Within PBE, KYMo2O6 [P-6m2] (on the lattice of KYMn2O6) is found to have a ⟨d_NN⟩ of 2.139 angstrom and an average Mo-site bond length (6 nearest neighbors) of 2.007 angstrom.

Within PBEsol, HfZr3O8 [P-4m2] (-0.75% biaxial strain in the (001) plane) is found to have a calculated band gap E_g of 4.16 eV.

corundum vanadium sesquioxide [R-3c] (-1.2% uniaxial strain along [0001]) was studied in PBEsol, where its mean lateral strain ε_lat equals 0.482 %.

Sr2ZrNbO6 [P4/mmm] (at 9 GPa) was studied in r2SCAN, where its atomic volume equals 13.1 Å^3/atom.

Within PBE+D3(BJ), InGa3N2As2 [Amm2] is found to have an atomic volume of 18.0 Å^3/atom.

In2Al2N3P [Pmm2] (+3% uniaxial strain along [100], other dimensions held) was studied in PET-OMAD-S (machine-learned potential), where its E_strain equals 8.746 meV atom⁻¹ and its tension-positive uniaxial stress equals 6.118 GPa.

Within LAK, Ag (silver) (at 3 GPa) is found to have an atomic volume of 18.7 Å^3/atom. Measurements on Ag (Fm-3m) at ambient pressure find a volume of 17.06 Å³/atom (diffraction).

Within PET-OMat-S (machine-learned potential), PtPdNi2Ge4 [Pm] (+1% biaxial strain in the (001) plane) is found to have an atomic volume of 15.4 Å^3/atom.

A two-dimensional crystal of TaO2 (tantalum dioxide) was studied in r2SCAN+SOC, where its work function φ equals 6.92 eV.

Within LDA, thortveitite-type cadmium pyroarsenate (+1.5% biaxial strain in the (001) plane) is found to have an electron band mass of 0.25 m_0.

TiN (titanium nitride) [P6_3/mmc] was studied in PBE, where its atomic volume equals 9.9 Å^3/atom. In experiments on TiN (Fm-3m), the volume is 9.51 Å³/atom (diffraction).

CoMnTe2 [P-3m1] was studied in PET-OMat-S (machine-learned potential), where its Voigt–Reuss–Hill shear modulus equals 29.49 GPa, its E_VRH equals 74.16 GPa, its elastic constant C11 equals 88.77 GPa, its elastic constant C12 equals 20.14 GPa, its elastic constant C13 equals 40.97 GPa and its elastic constant C33 equals 78.05 GPa.

Within PBEsol, NaLiTa2O6 [R3] (+3% uniaxial strain along [1-100], other dimensions held) is found to have an E_strain of 6.136 meV atom⁻¹ and a tension-positive uniaxial stress of 5.935 GPa.

Within SevenNet-l3i5 (machine-learned potential), Ru2PtCuAl [I4mm] (remark: without LO-TO splitting) is found to have a highest phonon wavenumber at q = 0 (without LO–TO splitting) of 363 1/cm.

Within optB88-vdW, CO2 (carbon dioxide) [P3_221] (at 9 GPa) is found to have an atomic volume of 7.0 Å^3/atom. In experiments on CO2 (Pa-3) at ambient pressure, the volume is 14.82 Å³/atom (150 K, diffraction).

CaV2Si2O8 [P-3c1] was studied in PBE+U, where its maximum local spin moment equals 1.880 μB.

In6As3SbP2 [P31m] (-2% uniaxial strain along [0001]) was studied in GFN1-xTB (tight binding), where its atomic volume equals 28.1 Å^3/atom.

KNaMgF4 [I4mm] (-1.2% biaxial strain in the (001) plane) was studied in PBE+rVV10L (remark: doubtful), where its harmonic average of the effective mass of holes over crystal directions equals 3.917 m_0.

TaAsF [P3m1] was studied in rev-vdW-DF2, where its density of states N(E) averaged over approximately E_F ± 0.2 eV equals 0.299 states/eV per atom, its average v_F equals 7.068 10⁵ m/s, its elastic constant C11 equals 77.69 GPa, its elastic constant C12 equals 219.1 GPa, its elastic constant C13 equals 19.00 GPa and its elastic constant C33 equals 65.94 GPa.

Sc2AlN3 [C2/m] was studied in r2SCAN, where its calculated smallest direct gap equals 0.881 eV.

Within r2SCAN, Pb2MgSeTe2 [I4mm] is found to have an atomic volume of 30.4 Å^3/atom.

Within r2SCAN, AuAg2CuIn12 [Pmm2] (+1.6% biaxial strain in the (100) plane) is found to have an atomic volume of 24.9 Å^3/atom.

TaMnCoAl [F-43m] was studied in WC, where its atomic volume equals 12.8 Å^3/atom.

BaSrNb2O6 [P4/mmm] was studied in PBEsol, where its heat of formation equals -2.99 eV/atom.

Within PBE+D3(BJ), high quartz (silica) (-1% biaxial strain in the (11-20) plane) is found to have an electron band mass of 0.53 m_0. As measured, SiO2 (amorphous) has an electron mass of 0.5 m_e (film, tunnelling effective mass, thermally grown thin oxide, Fowler-Nordheim tunnelling).

PbSe (lead selenide) [Cmcm] was studied in MACE-MPA-0 (machine-learned potential) (remark: doubtful: it includes the strain energy of another functional's geometry), where its heat of formation equals -0.51 eV/atom. In the lab, PbSe (Fm-3m) shows a formation enthalpy of -102.9 kJ/mol, or -0.5332 eV/atom (298 K).

rock-salt LaSe [Fm-3m] was studied in PBEsol, where its cell parameter a equals 6.020 angstrom, its theoretical density equals 6.632 g/cc and its ⟨d_NN⟩ equals 3.010 angstrom. When it is measured, a = 6.066 Å (NaCl type).

monoclinic copper germanium sulfide (+2% biaxial strain in the (001) plane, other dimensions held) was studied in CHGNet 0.3.0 (machine-learned potential), where its E_strain equals 6.695 meV atom⁻¹ and its mean biaxial stress (tension positive) equals 2.649 GPa.

Within rev-vdW-DF2, K2TaNbO6 [P4/mmm] (at 4 GPa) is found to have a calculated band gap E_g of 1.47 eV. When KTa0.5Nb0.5O3 (alloy) at ambient pressure is measured, the band gap is 3.6 eV.

Within MS2, HfN (hafnium nitride) [P6_3/mmc] (remark: doubtful) is found to have an average v_F of 5.151 10⁵ m/s.

Within HSE06, weberite-type Na2NiAlF7 (+2.4% shear strain between [100] and [001]) is found to have a calculated band gap E_g of 6.33 eV.

Within PBE, W2B (ditungsten boride) [Pbcn] (on the lattice of W2C) is found to have a density of states N(E) averaged over approximately E_F ± 0.4 eV of 0.404 states/eV per atom.